Calculated properties

At the DFT-PBEsol level, Bi2 Cl1 S4 Sc1 (space group C2/m) shows a V/N of 22 Å³ per atom. At the HISS level, a (010)-oriented surface of beta-boron oxide (slab thickness = 9.2 Å) shows a valence band maximum below the vacuum level of 10.0 eV. At the BLYP level, a (100)-oriented surface of Pd1 Rh2 (space group I4/mmm) (slab thickness = 6.7 Å) shows a D(E) averaged from about 0.2 eV below to about 0.2 eV above EF of 2.118 states/eV per atom. According to HSE06+D3(BJ), Mo1 S5 Se1 Ta2 (space group Cm) has a D(E) averaged from about 0.2 eV below to about 0.2 eV above EF of 0.467 states/eV per atom. At the CAM-B3LYP level, BaCuCrTe3 (space group P21/m) shows a calculated max. energy gap near EF of 2.796 eV, a calculated HOMO-LUMO gap of 2.796 eV and a highest spin moment of any atom of 3.405 μB. According to DFT-PBEsol, a (001) slab of Mn1 Ni2 (~11 Å thick ({100} of the parent cubic lattice), outermost Mn replaced by Fe) has a net magnetization of 1.5 μ_B/atom. At the TPSSh level, a neutral Cd antisite on the Sn site (CdSn) in Cd1 Pb3 S6 Sn2 (space group P-1) (simulation box of 36 atoms) (remark: doubtful: the k-points may have missed a band edge, or a crossing of bands) shows a calculated max. energy gap near EF of 0.807 eV and a calculated HOMO-LUMO gap of 0.807 eV. According to DFT-r2SCAN, a neutral Mo antisite on the Al site (MoAl) (next to 4 Al, 2 Mo, 2 Nb and 4 Ni) in Al4 Mo1 Nb1 Ni2 (space group P-4m2) (simulation box of 32 atoms) has an average outward breathing displacement of the defect's nearest neighbours of 0.007 Å and a maximum host-atom displacement of 0.153 Å. At the vdW-DF-cx level, IrRuRh4Ni2Al8 (space group Imm2) (remark: doubtful: it includes the strain energy of another functional's geometry) shows a heat of formation of -0.9 eV per atom. According to DFT-PBEsol, Ni substituting for Cr (NiCr) in C6 Cr1 Nb2 Ta3 (space group P3m1) (sublattice concentration 1/4) (remark: doubtful) has a net spin magnetization integrated over the cell of 4.689 μB. At the PET-OMat-S (machine-learned potential) level, a (100)-oriented surface of Au4 Cu5 Zn1 (space group C2/m) (slab thickness = 13.4 Å) shows a surface formation energy of 1.1 J m-2. According to DFT-HSE06, Sn substituting for Si (SnSi) in Hf2 Sc1 Si2 (space group P4/mbm) (sublattice concentration 1/12) has a D(E) averaged from about 0.4 eV below to about 0.4 eV above EF of 0.596 states/eV per atom. According to DFT-PBEsol, a neutral missing P atom (VP) (site 1 of 3) in As1 In6 P5 (space group Pmm2) (24-atom supercell, referenced to the pure elements) (remark: doubtful) has a formation energy of 2.5 eV. At the rMS-RPBEl level, a (100)-oriented surface of silver sulfide (space group P2₁2₁2₁) (slab thickness = 8.8 Å) (remark: doubtful: it includes the strain energy of another functional's geometry) shows a surface formation energy of -0.2 J m-2. According to SOGGA, Sc substituting for Zr in MgZrRhIn (space group F-43m) (1 in 16) (remark: doubtful: it includes the strain energy of another functional's geometry) has a substitution energy of 0.2 eV. At the DFT-HSE06 level, Te substituting for Zn (TeZn) (site 2 of 3) in 6H-zinc sulfide (sublattice concentration 1/24) (remark: doubtful: it includes the strain energy of another functional's geometry) shows a substitution energy of 4.4 eV. According to DFT-r2SCAN, In1 Pt2 Y2 (space group P4/mbm) has a heat of formation of -1.2 eV per atom. According to DFT-PBEsol, N substituting for S (NS) in Pd3 S2 Sn2 (space group I2₁3) (sublattice concentration 1/8) has a D(E) averaged from about 0.4 eV below to about 0.4 eV above EF of 0.357 states/eV per atom. According to PET-OMat-S (machine-learned potential), Pd8ZnIn2 (space group C2/m) (remark: without LO-TO splitting) has a top zone-centre optical mode of 191 cm-1. According to DFT-r2SCAN, the (100) surface of RhAu3Cu4 (space group C2/m) (6.0 Å film) has an average distance from each atom to its closest neighbor of 2.588 Å, a film thickness (nucleus to nucleus) of 4.126 Å and a smallest interatomic separation of 2.557 Å. At the DFT-PBEsol level, Si4 Ta3 Zr2 (space group P2₁/c) shows a calculated energy gap of 0.0 eV. At the DFT-r2SCAN level, Ge5 Si1 V2 W1 (space group P1) shows an average nearest-neighbor distance around Ge (CN = 10) of 2.688 Å. As measured, CaGeO3 (P-1) has a formation enthalpy of -1280 kJ/mol (298 K, thermochemical tables). At the DFT (LDA) level, calcium metagermanate (space group C2/c) (remark: doubtful: it includes the strain energy of another functional's geometry) shows a heat of formation of -2.6 eV per atom. At the r²SCAN+SOC level, a neutral Cu-on-Pt antisite in Pt2CuGa (space group P4/mmm) (32-atom cell) shows a D(E) averaged from about 0.4 eV below to about 0.4 eV above EF of 0.220 states/eV per atom. According to PET-OMat-S (machine-learned potential), Ge1 Nb1 Ta4 (space group Amm2) has a V/N of 18 Å³ per atom. At the vdW-DF2 level, La substituting for Ba (LaBa) in ordered Ba₀.₅Sr₀.₅Ge (space group Pmc2₁) (sublattice concentration 1/8) (remark: doubtful: it includes the strain energy of another functional's geometry) shows a substitution energy of 0.0 eV. According to DFT-PBEsol, Mo4 Pd4 V1 W7 (space group I4mm) has a V/N of 15 Å³ per atom. At the MS0 level, a (100)-oriented surface of ordered In₀.₆Al₀.₄P (space group C2) (slab thickness = 13.5 Å) shows a valence band maximum below the vacuum level of 4.8 eV. At the PET-MAD-S 1.6 (machine-learned potential) level, a (10-11)-oriented surface of Ge6 Hf1 V6 (space group P6/mmm) (slab thickness = 11.7 Å) shows a surface formation energy of 2.0 J m-2. At the DFT-HSE06 level, Ca3 Ga2 O6 (space group I4/mmm) shows a calculated minimum direct band gap of 4.170 eV. According to vdW-DF2, a (001)-oriented surface of λ-manganese dioxide (slab thickness = 8.0 Å) (remark: not the ground state) has a highest spin moment of any atom of 2.690 μB. At the DFT-HSE06 level, CaAu3Al7 (space group R-3c) shows a D(E) averaged from about 0.4 eV below to about 0.4 eV above EF of 0.304 states/eV per atom.